Calculated properties

DFT-LDA run on theta-Al2Cu (I4/mcm), (100) surface, 8.9 Å film finished: vacuum work function = 4.36 eV
PBE+D3 run on (110) tetragonal ordered Mg₀.₅Zn₀.₅O surface (P4/mmm), 6.4 Å thick layer (remark: doubtful: it includes the strain energy of another functional's geometry) finished: surface energy γ = 1.26 J m-2
r2SCAN meta-GGA run on scacchite (manganese(II) chloride), sheet, number of layers: 3 (remark: not the ground state) finished: ionization energy = 6.85 eV
DFT (PBE) run on (100) delta-Ni₃Ta surface, 6.4 Å thick layer finished: mean nearest-neighbour (NN) spacing = 2.508 angstrom, vertical distance between the film's topmost and bottommost nuclei = 4.246 angstrom, closest atom–atom distance = 2.453 angstrom
DFT (PBEsol) run on hexagonal ordered Zr₁.₅Hf₀.₅CrN₃ (P6̄2m) finished: mass density = 8.412 g/cc, mean nearest-neighbour (NN) spacing = 2.146 angstrom, a = 5.236 angstrom, cell length c = 5.324 angstrom, mean bond length at the Hf site for 6-fold coordination = 2.193 angstrom, mean bond length at the Cr site for 6-fold coordination = 2.128 angstrom
SevenNet-0+D3(BJ) (machine-learned potential) run on HfZrTi2O8 (Pmmm) finished: heat of formation = -3.25 eV atom⁻¹
DFT-LDA run on monoclinic SnHf₂S₆ (C2/m), sheet, number of layers: 2 finished: ionization energy = 6.73 eV
PET-OMat-S (machine-learned potential) run on tetragonal NiSi₃P₄ (I4̄2m), neutral silicon interstitial (Siᵢ), 32 atoms per supercell, pure elements as reference finished: energy of formation = 3.03 eV
HSE06@PBE run on orthorhombic ordered Ga₀.₆Al₀.₄As (Imm2) finished: calculated band gap = 1.41 eV [experiment: Ga0.6Al0.4As (alloy, F-43m): band gap = 1.92 eV (film, 296 K, band-edge photoluminescence peak energy, composition by AES)]
DFT (PBE) run on (001) tetragonal Pt₈Ti surface (I4/mmm), 7.9 Å thick layer finished: mean nearest-neighbour (NN) spacing = 2.684 angstrom, vertical distance between the film's topmost and bottommost nuclei = 5.861 angstrom, closest atom–atom distance = 2.631 angstrom
DFT (PBE) run on ZrTi2N3 (Immm), (001) surface, 4.6 Å film finished: mean nearest-neighbour (NN) spacing = 2.130 angstrom, vertical distance between the film's topmost and bottommost nuclei = 3.130 angstrom, closest atom–atom distance = 2.061 angstrom
DFT (PBE) run on orthorhombic SnS (tin monosulfide) (Pnma), (010) slab, 6.0 Å thick layer finished: ionization energy = 4.88 eV [experiment: SnS (Pnma): ionisation energy = 4.71 eV (single crystal, 300 K, XPS)]
DFT (PBE) run on Ta2NbC3 (Fmmm) finished: electronic density of states near the Fermi level (within about 0.4 eV) = 0.310 states/eV per atom
DFT-LDA run on monoclinic AlGaNP (Pm), nitrogen-site germanium (Ge_N) (next to 3 Al and 1 Ga), 1-in-8 replacement finished: electronic density of states near the Fermi level (within about 0.4 eV) = 0.127 states/eV per atom
r2SCAN meta-GGA run on tetragonal Ru₂BaP₂ (I4/mmm), neutral interstitial boron (Bᵢ), 25 atoms per supercell, pure elements as reference (remark: doubtful: it includes the strain energy of another functional's geometry) finished: energy of formation = 1.56 eV
HSEsol run on As₂S₃ (arsenic trisulfide), sheet finished: calculated band gap = 3.22 eV
PBE+D3(BJ) run on trigonal ordered GaTe₀.₂₅Se₀.₅S₀.₂₅ (P3m1) finished: a = 3.813 angstrom, cell length c = 15.95 angstrom
HSE06@PBE run on monoclinic Ga₃In₃Se₄Te₂ (Cm), sheet, 1 monolayer finished: calculated band gap = 2.18 eV
PET-OMAD-S (machine-learned potential) run on orthorhombic NbTiSi₄ (F222) finished: G_VRH = 111.8 GPa, Young's modulus (Voigt–Reuss–Hill average) = 268.2 GPa
DFT (PBE) run on hcp hafnium (P6₃/mmc) finished: cell volume per atom = 22.4 Å³/atom [experiment: volume = 22.38 Å³/atom (diffraction)]
RPBE run on (112̄0) wurtzite aluminum arsenide surface, 4.0 Å thick layer finished: electron affinity = 3.41 eV [experiment: AlAs (zincblende, F-43m): electron affinity = 3.5 eV (298 K)]
r2SCAN meta-GGA run on calcite-type iron carbonate finished: a = 4.705 angstrom, cell length c = 15.00 angstrom [experiment: a = 4.689, c = 15.373 Å (diffraction)]
DFT (PBEsol) run on cubic Ga₂PdLi (Fm3̄m), neutral lithium monovacancy (V_Li), simulation box of 32 atoms finished: average outward displacement of the defect's nearest neighbors = -0.120 angstrom, displacement d_max of the most displaced host atom = 0.120 angstrom
MACE-MPA-0 (machine-learned potential) run on rhombohedral TaScC₂ (R3̄m), carbon-site nitrogen (N_C), 1-in-14 replacement finished: ΔE_sub = -1.89 eV
DFT (PBE) run on (100) orthorhombic BAlN₂ surface (Pmn2₁), 12.7 Å thick layer finished: ionization energy = 5.00 eV
revPBE run on Bh-ordered PtCo finished: total magnetic moment per atom = 1.10 μB/atom [experiment: PtCo (tetragonal, P4/mmm): saturation moment per atom = 1.18 μB]
r2SCAN meta-GGA run on cubic Li₄Cl₃F (Pm3̄m) finished: calculated band gap = 6.63 eV
r2SCAN+D3(BJ)-ATM run on (001) monoclinic GeSiN₂O surface (P2₁), 19.2 Å thick layer finished: ionization energy = 6.70 eV
DFT (PBE) run on monoclinic CrMoO₅S (Pm), sheet, number of layers: 2 (remark: doubtful) finished: ionization energy = 7.93 eV
PET-MAD-S 1.6+D3(BJ) (machine-learned potential) run on W2SSe3 (P3m1), neutral Se-on-S antisite, 24-atom cell, from the pure elements finished: energy of formation = 0.52 eV
MACE-MPA-0 (machine-learned potential) run on TiVI6 (P-31m), neutral C interstitial, 24-atom cell, from the pure elements (remark: doubtful: it includes the strain energy of another functional's geometry) finished: energy of formation = 3.06 eV
DFT (PBE) run on (112̄0) trigonal W₂CO surface (P3m1), 7.3 Å thick layer (remark: doubtful: the gap is so narrow that the bands may be crossed or inverted) finished: calculated direct band gap = 0.233 eV